Formula; Symmetry; Case; Method; Remark; Result; measured
zinc-blende TiC; F-43m; -; PBE; -; "Poisson's ratio (Hill average) 0.392; longitudinal speed of sound in a polycrystal 7.597 km/s; transverse speed of sound in a polycrystal 3.207 km/s; elastic Debye temperature 456.6 K"; TiC (Fm-3m): Poisson's ratio = 0.187, longitudinal speed of sound = 10.09 km/s (ceramic, 96% dense, pulse-echo ultrasonic), transverse speed of sound = 6.1 km/s (ceramic, 96% dense, pulse-echo ultrasonic), Debye temperature = 845 K (calorimetric, per gram-atom of alloy, low-temperature heat capacity)
ordered Zn0.25Cd0.75Te; P-43m; -; WC; -; "Poisson's ratio (Hill average) 0.366; longitudinal speed of sound in a polycrystal 3.310 km/s; transverse speed of sound in a polycrystal 1.521 km/s; elastic Debye temperature 159.2 K"; -
LuIn3; Pm-3m; -; r2SCAN; -; "Poisson's ratio (Hill average) 0.306; longitudinal speed of sound in a polycrystal 3.301 km/s; transverse speed of sound in a polycrystal 1.745 km/s; elastic Debye temperature 202.1 K"; Debye temperature = 151 K (AuCu3 type, single crystal, Bloch-Grüneisen fit to resistivity)
Ni3Pt; Pm-3m; on the lattice of Ni3Fe; r2SCAN; doubtful; "Poisson's ratio (Hill average) 0.328; longitudinal speed of sound in a polycrystal 6.096 km/s; transverse speed of sound in a polycrystal 3.085 km/s; elastic Debye temperature 465.0 K"; -
cubic perovskite KTaO3; -; -; PBE; -; "Poisson's ratio (Hill average) 0.230; longitudinal speed of sound in a polycrystal 7.175 km/s; transverse speed of sound in a polycrystal 4.248 km/s; elastic Debye temperature 595.1 K"; Poisson's ratio = 0.27, Debye temperature = 594 K (cubic perovskite, from elastic constants)
Ga4N3P; P-43m; in the Al4N3P lattice; r2SCAN; -; "Poisson's ratio (Hill average) 0.299; longitudinal speed of sound in a polycrystal 7.394 km/s; transverse speed of sound in a polycrystal 3.955 km/s; elastic Debye temperature 565.2 K"; -
Mo3Pd; Pm-3m; in the Mo3Ni lattice; PBEsol; -; "Poisson's ratio (Hill average) 0.333; longitudinal speed of sound in a polycrystal 6.758 km/s; transverse speed of sound in a polycrystal 3.385 km/s; elastic Debye temperature 468.6 K"; -
B2 IrAl; Pm-3m; -; PBEsol; -; "Poisson's ratio (Hill average) 0.324; longitudinal speed of sound in a polycrystal 5.282 km/s; transverse speed of sound in a polycrystal 2.694 km/s; elastic Debye temperature 378.3 K"; -
LaIn3; Pm-3m; -; PBE; -; "Poisson's ratio (Hill average) 0.264; longitudinal speed of sound in a polycrystal 3.464 km/s; transverse speed of sound in a polycrystal 1.962 km/s; elastic Debye temperature 215.0 K"; Debye temperature = 168.5 K (calorimetric, from lattice specific heat above 20 K)
rock-salt ScN; Fm-3m; -; PBEsol; -; "Poisson's ratio (Hill average) 0.189; longitudinal speed of sound in a polycrystal 10.02 km/s; transverse speed of sound in a polycrystal 6.202 km/s; elastic Debye temperature 912.1 K"; Debye temperature = 721 K
Bi2O3; Fd-3m; -; rev-vdW-DF2; -; Poisson's ratio (Hill average) 0.295; -
YPb3; Pm-3m; -; PBEsol; -; Poisson's ratio (Hill average) 0.395; -
L1₂-ordered Pt3Ag; -; -; PBEsol; -; "Poisson's ratio (Hill average) 0.359; longitudinal speed of sound in a polycrystal 4.255 km/s; transverse speed of sound in a polycrystal 1.993 km/s; elastic Debye temperature 269.3 K"; -
NbFe2Al; Fm-3m; on the lattice of VFe2Al; PBE; -; "Poisson's ratio (Hill average) 0.282; longitudinal speed of sound in a polycrystal 8.146 km/s; transverse speed of sound in a polycrystal 4.492 km/s; elastic Debye temperature 658.7 K"; -
cubic VFeSb; -; -; r2SCAN; -; "Poisson's ratio (Hill average) 0.326; longitudinal speed of sound in a polycrystal 5.796 km/s; transverse speed of sound in a polycrystal 2.943 km/s; elastic Debye temperature 390.7 K"; -
rock-salt CdSe; -; -; PW91; -; "Poisson's ratio (Hill average) 0.295; longitudinal speed of sound in a polycrystal 3.916 km/s; transverse speed of sound in a polycrystal 2.113 km/s; elastic Debye temperature 244.8 K"; CdSe (P63mc): Poisson's ratio = 0.37, longitudinal speed of sound = 3.86 km/s (300 K), transverse speed of sound = 1.59 km/s, Debye temperature = 180 K
bcc W; -; -; PBE; -; "Poisson's ratio (Hill average) 0.291; longitudinal speed of sound in a polycrystal 5.142 km/s; transverse speed of sound in a polycrystal 2.793 km/s; elastic Debye temperature 367.8 K"; Poisson's ratio = 0.28 (bulk), longitudinal speed of sound = 5.2 km/s (isotropic material), transverse speed of sound = 2.89 km/s (ultrasonic), Debye temperature = 315 K (bcc, calorimetric)
diamond-cubic Ge; Fd-3m; -; LDA; -; "Poisson's ratio (Hill average) 0.199; Vickers hardness (empirical estimate) 8.268 GPa; longitudinal speed of sound in a polycrystal 5.137 km/s; transverse speed of sound in a polycrystal 3.150 km/s; elastic Debye temperature 370.2 K"; Poisson's ratio = 0.27 (diamond, 300 K), microindentation hardness = 7.644 GPa, longitudinal speed of sound = 5.18 km/s (293 K), transverse speed of sound = 3.1 km/s (293 K), Debye temperature = 360 K (approximate value)
ordered Ba0.5Ca0.5NbO3; Fm-3m; -; vdW-DF-cx; -; "Poisson's ratio (Hill average) 0.291; longitudinal speed of sound in a polycrystal 7.332 km/s; transverse speed of sound in a polycrystal 3.979 km/s; elastic Debye temperature 558.4 K"; -
cubic perovskite ScLaO3; Pm-3m; -; revPBE; -; "Poisson's ratio (Hill average) 0.246; longitudinal speed of sound in a polycrystal 6.999 km/s; transverse speed of sound in a polycrystal 4.062 km/s; elastic Debye temperature 559.9 K"; -
Ba2PbTiO6; Fm-3m; -; PBEsol; -; "Poisson's ratio (Hill average) 0.254; longitudinal speed of sound in a polycrystal 5.956 km/s; transverse speed of sound in a polycrystal 3.421 km/s; elastic Debye temperature 468.5 K"; -
Zr3Sc; Pm-3m; -; PBE; -; "Poisson's ratio (Hill average) 0.310; longitudinal speed of sound in a polycrystal 4.748 km/s; transverse speed of sound in a polycrystal 2.491 km/s; elastic Debye temperature 290.5 K"; -
PbBiO3; Pm-3m; -; PBEsol; -; "Poisson's ratio (Hill average) 0.328; longitudinal speed of sound in a polycrystal 4.452 km/s; transverse speed of sound in a polycrystal 2.251 km/s; elastic Debye temperature 297.8 K"; -
GeSe; Fm-3m; in the SnSe lattice; r2SCAN; -; "Poisson's ratio (Hill average) 0.070; longitudinal speed of sound in a polycrystal 3.668 km/s; transverse speed of sound in a polycrystal 2.494 km/s; elastic Debye temperature 269.2 K"; -
Au3Ga; Pm-3m; -; PBEsol; -; "Poisson's ratio (Hill average) 0.461; longitudinal speed of sound in a polycrystal 3.157 km/s"; -
B1 AlN; -; -; PBEsol; -; "Poisson's ratio (Hill average) 0.166; longitudinal speed of sound in a polycrystal 11.80 km/s; transverse speed of sound in a polycrystal 7.466 km/s; elastic Debye temperature 1206 K"; "AlN (P63mc): Poisson's ratio = 0.25 (ceramic, 298 K), longitudinal speed of sound = 10.79 km/s (ceramic, average over several tests, plate impact tests), transverse speed of sound = 6.396 km/s (single crystal, average of measured single-crystal elastic constants); AlN (wurtzite, P63mc): Debye temperature = 1150 K"
CdS; F-43m; on the lattice of CdSe; LDA; -; "Poisson's ratio (Hill average) 0.260; longitudinal speed of sound in a polycrystal 3.818 km/s; transverse speed of sound in a polycrystal 2.176 km/s; elastic Debye temperature 238.4 K"; "unstrained CdS (P63mc): Poisson's ratio = 0.38, transverse speed of sound = 1.79 km/s, Debye temperature = 215 K (from elastic constants, low-temperature limit, T = 0); unstrained CdS (hexagonal, point group 6mm, P63mc): longitudinal speed of sound = 4500 m/s (single crystal, extensional mode)"
C; Fd-3m; -; LDA; -; "Poisson's ratio (Hill average) 0.077; Vickers hardness (empirical estimate) 79.78 GPa; longitudinal speed of sound in a polycrystal 18.03 km/s; transverse speed of sound in a polycrystal 12.21 km/s; elastic Debye temperature 2229 K"; Poisson's ratio = 0.07 (diamond, CVD), Vickers hardness = 10000 kgf/mm² (diamond, CVD diamond), longitudinal speed of sound = 18299 m/s, or 18.299 km/s (diamond), transverse speed of sound = 12.304 km/s (cubic, 0 K), Debye temperature = 1860 K (diamond, approximate)
zinc-blende GaP; F-43m; -; PBE; -; "Poisson's ratio (Hill average) 0.223; Vickers hardness (empirical estimate) 7.785 GPa; longitudinal speed of sound in a polycrystal 6.029 km/s; transverse speed of sound in a polycrystal 3.602 km/s; elastic Debye temperature 429.9 K"; Poisson's ratio = 0.31 (single crystal), Vickers hardness = 940 kgf/mm² (sphalerite, 50 g load, square pyramid), longitudinal speed of sound = 6.32 km/s (298 K), transverse speed of sound = 3.75 km/s, Debye temperature = 456 K (zincblende)
LiCdF3; Pm-3m; -; PBE; -; "Poisson's ratio (Hill average) 0.300; longitudinal speed of sound in a polycrystal 5.022 km/s; transverse speed of sound in a polycrystal 2.684 km/s; elastic Debye temperature 407.9 K"; -
PbS; Fm-3m; in the PbSe lattice; PBE; -; "Poisson's ratio (Hill average) 0.204; longitudinal speed of sound in a polycrystal 3.131 km/s; transverse speed of sound in a polycrystal 1.910 km/s; elastic Debye temperature 202.0 K"; "unstrained PbS (Fm-3m): longitudinal speed of sound = 3.75 km/s (298 K), transverse speed of sound = 1900 m/s (300 K, ultrasonic pulse-echo), Debye temperature = 220 K (calorimetric, average over 20-260 K); unstrained PbS (rock salt, Fm-3m): Poisson's ratio = 0.28 (ultrasonic sound velocity)"
LT-TiPtGe; -; -; PBE; -; "Poisson's ratio (Hill average) 0.328; longitudinal speed of sound in a polycrystal 4.872 km/s; transverse speed of sound in a polycrystal 2.465 km/s; elastic Debye temperature 314.4 K"; -